First-principles data

SiSn (F-43m), (110) surface, 8.6 Å film, hydrogen-capped by HSE06@PBE -> E<sub>vac</sub> − E<sub>CBM</sub> 3.17 eV
AlGaN2 (R-3m), (10-10) surface, 5.1 Å film by revTPSS (remark: doubtful: it includes the strain energy of another functional's geometry) -> surface energy per unit area 2.44 J/m²
monoclinic ordered Ge<sub>0.5</sub>Sn<sub>0.5</sub>O<sub>2</sub> (P2<sub>1</sub>/c), (001) facet, 5.1 Å thick film by r²SCAN -> surface energy per unit area 1.49 J/m²
rhombohedral VBr<sub>3</sub> (vanadium bromide) (R-3) by rev-vdW-DF2 -> unit cell dimension a 6.330 Å, lattice parameter c 18.20 Å, theoretical density 4.585 g/cc, avg. NN distance r<sub>NN</sub> 2.527 Å, mean interlayer d-spacing 6.067 Å; vs experimental value: a = 6.4, c = 18.53 Å, density 4.2 g/cm³ (293 K, pyknometry)
Ta2O5 (Pmmn) by GGA-PBEsol -> computed smallest direct gap 2.695 eV; vs experimental value: Ta2O5 (Amm2): band gap 4.0 eV (powder, diffuse reflectance)
rhombohedral ordered Ga<sub>0.5</sub>Al<sub>0.5</sub>Sb (R3m), (11-20) facet, 10.9 Å thick film by GGA-PBEsol -> avg. NN distance r<sub>NN</sub> 2.644 Å, slab thickness d between the centres of the outermost atoms 9.265 Å, min. internuclear distance 2.621 Å
rhombohedral CdPbSeTe (R3m), (11-20) facet, 8.5 Å thick film by rev-vdW-DF2 -> computed band gap E<sub>g</sub> 0.95 eV
zinc-blende HgSe by Stillinger-Weber (force field) -> volume per atom 28.2 Å³ per atom; vs experimental value: volume 27.98 Å³/atom (diffraction)
GaIn<sub>5</sub>TeSe<sub>5</sub>, 2D form by SCAN (remark: doubtful: it includes the strain energy of another functional's geometry) -> mixing energy relative to isostructural In<sub>5</sub>GaSe<sub>6</sub> and In<sub>5</sub>GaTe<sub>6</sub> sheets 6.850 meV per atom
tetragonal Co<sub>2</sub>B (cobalt boride) (I4/mcm), O incorporated on the B sublattice, sublattice concentration 1/8 by GGA-PBEsol -> DOS near E<sub>F</sub> (about ±0.4 eV) 1.080 states/eV per atom, spin polarization near E<sub>F</sub> -51.79 %, maximum site-projected spin moment 1.139 μ_B
cubic MoSi (molybdenum silicide) (P2<sub>1</sub>3), (001) facet, 9.8 Å thick film by GGA-PBEsol -> WF 4.20 eV
RuIrO4 (P-421m), (100) surface, 6.7 Å film by DFT-LDA -> DOS near E<sub>F</sub> (about ±0.2 eV) 0.780 states/eV per atom
orthorhombic CsCNS (Pnma), (100) facet, 4.0 Å thick film by rev-vdW-DF2 (remark: doubtful: it includes the strain energy of another functional's geometry) -> surface energy per unit area 0.22 J/m²
Fe2Ni (I4/mmm), (110) surface, 7.0 Å film by GGA-PBE -> DOS near E<sub>F</sub> (about ±0.2 eV) 1.095 states/eV per atom, spin polarization near E<sub>F</sub> -66.51 %, maximum site-projected spin moment 2.865 μ_B
zinc-blende AlP (F-43m) by GGA-PBE -> unit cell dimension a 5.512 Å, theoretical density 2.299 g/cc, avg. NN distance r<sub>NN</sub> 2.387 Å, mean separation ⟨d⟩ between aluminum and its 4 closest neighbors 2.387 Å; vs experimental value: a = 5.463 Å (synthesised from stoichiometric elements, X-ray diffraction), density 2.42 g/cm³
monoclinic Mg<sub>2</sub>PbI<sub>3</sub>Br<sub>3</sub> (Pm) by rVV10 (remark: doubtful: it includes the strain energy of another functional's geometry) -> mixing energy relative to PbMg<sub>2</sub>I<sub>6</sub> and PbMg<sub>2</sub>Br<sub>6</sub> in the R3m structure 7.908 meV per atom